Computed values

PBE+D3(BJ) gives cadmoselite (cadmium(II) selenide) an elastic constant C33 of 79.86 GPa, an elastic constant C44 of 11.50 GPa, a Poisson's ratio (Hill average) of 0.377, a longitudinal speed of sound in a polycrystal of 3.520 km/s, a transverse speed of sound in a polycrystal of 1.562 km/s and an elastic Debye temperature of 171.1 K. As measured, it has a C33 of 83.55 GPa (hexagonal, single crystal, 298 K), a C44 of 13.17 GPa (hexagonal), a Poisson's ratio of 0.37, a longitudinal speed of sound of 3.57 km/s (single crystal, low temperature, resonant Brillouin scattering), a transverse speed of sound of 1.54 km/s (single crystal, 300 K, piezoelectrically active shear mode) and a Debye temperature of 181 K. PBEsol gives delta-tungsten monocarbide an elastic constant C33 of 984.0 GPa, an elastic constant C44 of 320.0 GPa, a Drude plasma energy (mean over directions) of 3.279 eV, a Drude plasma energy (in the basal plane) of 3.310 eV, a Drude plasma energy (along c) of 3.216 eV and a resistivity times mean free path, ρλ (mean over directions) of 25.14 10⁻¹⁶ Ω m². In the lab, it shows a C33 of 972 GPa (single crystal) and a C44 of 328 GPa (single crystal, ultrasonic pulse-echo). rev-vdW-DF2 predicts that ordered CdTe0.5S0.5 (space group P4/mmm, #123) has an elastic constant C33 of 110.3 GPa, an elastic constant C44 of 22.49 GPa, a Poisson's ratio (Hill average) of 0.297, a longitudinal speed of sound in a polycrystal of 3.872 km/s, a transverse speed of sound in a polycrystal of 2.080 km/s and an elastic Debye temperature of 236.8 K. rev-vdW-DF2 gives 2H-WSe2 (space group P63/mmc) an elastic constant C33 of 50.03 GPa, an elastic constant C44 of 17.17 GPa and a Poisson's ratio (Hill average) of 0.201. Measurements on WSe2 (2H, P63/mmc) find a C33 of 52.1 GPa (few layers, 300 K, Raman spectroscopy with linear chain analysis) and a C44 of 18.6 GPa (few layers, 300 K, Raman spectroscopy with linear chain analysis). PBEsol gives Sr2HfPbO6 (strontium hafnium lead oxide) (space group P4/mmm, #123) an elastic constant C33 of 297.7 GPa and an elastic constant C44 of 61.82 GPa. PBEsol predicts that wurtzite aluminium nitride (constrained to the GaN lattice) has an elastic constant C33 of 307.4 GPa, an elastic constant C44 of 103.0 GPa, a Poisson's ratio (Hill average) of 0.184, a longitudinal speed of sound in a polycrystal of 9.982 km/s, a transverse speed of sound in a polycrystal of 6.214 km/s and an elastic Debye temperature of 907.0 K. As measured, unstrained AlN (P63mc) has a longitudinal speed of sound of 10.72 km/s (ceramic, hot pressed, 2 um grains, 1% voids), a transverse speed of sound of 6280 m/s (ceramic) and a Debye temperature of 988 K (300 K). As measured, unstrained AlN (hexagonal, P63mc) has a C44 of 123 GPa (single crystal, extracted by fitting measured SAW data, surface acoustic wave velocities). As measured, unstrained AlN (wurtzite, P63mc) has a C33 of 395 GPa and a Poisson's ratio of 0.23 (ceramic). rev-vdW-DF2 gives calcium dichloride (CaCl2) (space group R-3m, #166) an elastic constant C33 of 17.80 GPa, an elastic constant C44 of 8.21 GPa and a Poisson's ratio (Hill average) of 0.269. GFN1-xTB (tight binding) gives ordered W0.5Mo0.5S2 (space group P-6m2, #187) (remark: doubtful: it relaxed to a cell whose proportions differ from the given one's by over 8%) an elastic constant C33 of 85.88 GPa and an elastic constant C44 of 9.71 GPa. PBE predicts that Ga2AlSb3 (space group I-4m2) has an elastic constant C33 of 73.60 GPa, an elastic constant C44 of 36.17 GPa, a Poisson's ratio (Hill average) of 0.240, a Vickers hardness (empirical estimate) of 4.386 GPa, a longitudinal speed of sound in a polycrystal of 4.168 km/s and a transverse speed of sound in a polycrystal of 2.438 km/s. PBE gives wurtzite cadmium(II) telluride an elastic constant C33 of 63.51 GPa, an elastic constant C44 of 11.34 GPa, a Poisson's ratio (Hill average) of 0.333, a longitudinal speed of sound in a polycrystal of 3.105 km/s, a transverse speed of sound in a polycrystal of 1.554 km/s and an elastic Debye temperature of 157.3 K. As measured, CdTe (F-43m) has a Poisson's ratio of 0.4 and a longitudinal speed of sound of 3.08 km/s. As measured, CdTe (cubic, F-43m) has a Debye temperature of 162 K (300 K). As measured, CdTe (zincblende, F-43m) has a transverse speed of sound of 1.7 km/s (300 K). r2SCAN predicts that WZ indium monophosphide has an elastic constant C33 of 135.6 GPa and an elastic constant C44 of 28.52 GPa. LDA gives InAl2Sb3 (space group I-4m2) an elastic constant C33 of 78.39 GPa, an elastic constant C44 of 35.75 GPa, a Poisson's ratio (Hill average) of 0.279, a Vickers hardness (empirical estimate) of 4.221 GPa, a longitudinal speed of sound in a polycrystal of 4.322 km/s and a transverse speed of sound in a polycrystal of 2.393 km/s. PBEsol gives wurtzite gallium monophosphide an elastic constant C33 of 187.7 GPa, an elastic constant C44 of 42.29 GPa, a Poisson's ratio (Hill average) of 0.244, a Vickers hardness (empirical estimate) of 7.855 GPa, a longitudinal speed of sound in a polycrystal of 6.082 km/s and a transverse speed of sound in a polycrystal of 3.537 km/s. In the lab, GaP (F-43m) shows a Poisson's ratio of 0.31 (single crystal), a longitudinal speed of sound of 6.32 km/s (298 K) and a transverse speed of sound of 3.75 km/s. In the lab, GaP (zincblende, F-43m) shows a Knoop hardness of 964 kgf/mm². PBE+D3(BJ) predicts that indium(II) sulfide (InS) (space group P-6m2, #187) has an elastic constant C33 of 34.16 GPa and an elastic constant C44 of 11.09 GPa. r2SCAN predicts that Ge5Si7 (space group P3m1, #156) has an elastic constant C33 of 208.8 GPa, an elastic constant C44 of 50.49 GPa, a Poisson's ratio (Hill average) of 0.204, a Vickers hardness (empirical estimate) of 9.637 GPa, a longitudinal speed of sound in a polycrystal of 6.845 km/s and a transverse speed of sound in a polycrystal of 4.176 km/s. PBE gives cadmium(II) sulfide (CdS) (space group P63mc, #186) (constrained to the CdSe lattice) an elastic constant C33 of 56.47 GPa, an elastic constant C44 of 16.21 GPa, a Poisson's ratio (Hill average) of 0.230, a longitudinal speed of sound in a polycrystal of 3.573 km/s, a transverse speed of sound in a polycrystal of 2.117 km/s and an elastic Debye temperature of 225.1 K. Experimentally, unstrained CdS (hexagonal, P63mc) has a C33 of 94.1 GPa (single crystal, 298 K), a C44 of 14.9 GPa (single crystal, constant electric field), a Poisson's ratio of 0.38 (293 K, polycrystal average from single-crystal data) and a Debye temperature of 215 K. Experimentally, unstrained CdS (hexagonal, point group 6mm, P63mc) has a longitudinal speed of sound of 4500 m/s (single crystal, extensional mode) and a transverse speed of sound of 1800 m/s (single crystal, shear mode).